Calculated properties

Hg2 Mg1 O5 Zn2 in No. 160 by DFT (PBEsol) (remark: without LO-TO splitting) => highest phonon wavenumber at q = 0 (without LO–TO splitting) 592 1/cm
As4 Hf3 Mg1 in No. 221 by hybrid DFT (HSE06) => average DOS within approximately ±0.2 eV of the Fermi level 0.247 states/eV per atom, Hill shear modulus 70.72 GPa, E_VRH 176.9 GPa, elastic stiffness constant C11 275.2 GPa, elastic stiffness constant C12 39.91 GPa, elastic stiffness constant C44 49.66 GPa
Se1 Ti1 in No. 187 by GFN1-xTB (tight binding) => volume per atom 18.1 Å³ per atom; vs observed: Se1 Ti1 (P63/mmc): volume = 17.06 Å³/atom (diffraction)
Hf1 Pd5 Zn1 in No. 123, same cell size and shape as NbPd5Zn by TPSS => average DOS within approximately ±0.2 eV of the Fermi level 0.515 states/eV per atom
Cl6 Cs2 Li1 Sc1 in No. 164 by DFT (PBEsol) => K0 15 GPa
S1 Se2 Te1 Zn4 in No. 121, uniaxial strain ε = -1% along [001] by DFT (r2SCAN) => lattice constant a 5.732 Å, lattice parameter c 11.28 Å, mass density 5.190 g/cm³, mean nearest-neighbour (NN) spacing 2.410 Å, minimum first-shell distance around Te 2.610 Å, distance from tellurium to the furthest atom in its first coordination sphere 2.610 Å
Au1 Bi1 O6 Sr2 in No. 12, (010) plane strained biaxially by +1.6% by HISS => calculated smallest valence-to-conduction band gap at the same k-point 3.609 eV
Ga1 In3 Sb4 in No. 215 by DFT (r2SCAN) => lattice constant a 6.452 Å, mass density 5.572 g/cm³, mean nearest-neighbour (NN) spacing 2.744 Å
CaGeIn4O8 in R3m by DFT (PBEsol) => volume per atom 13.8 Å³ per atom
In4 S3 Se1 in No. 8, (100) plane strained biaxially by -1% by r2SCAN+D3(BJ) => distance from sulfur to the furthest atom in its first coordination sphere 2.524 Å, strain along the (100) plane normal 0.712 %
Cu3 Pt2 in No. 166, (0001) plane strained biaxially by +2.4%, remaining dimensions unchanged by SevenNet-l3i5 (machine-learned potential) => lowest ω_opt(Γ) (< 0 if imaginary) 47.03 1/cm
S1 V2 in No. 129 by optB88-vdW => average DOS within approximately ±0.4 eV of the Fermi level 0.729 states/eV per atom
Al6 Ca1 Pd1 in No. 123 by hybrid DFT (HSE06) => ΔHf -0.44 eV per atom
Se1 Sn2 Te1 in No. 129, same cell size and shape as Pb2SeTe by hybrid DFT (HSE06) => calculated band gap 0.56 eV
α-GeSe in No. 62, (001) plane strained biaxially by -1.5% by rVV10 => lowest ω_opt(Γ) (< 0 if imaginary) 28.87 1/cm
Au1 Ca2 P1 in No. 225 by DFT (r2SCAN) => volume per atom 22.6 Å³ per atom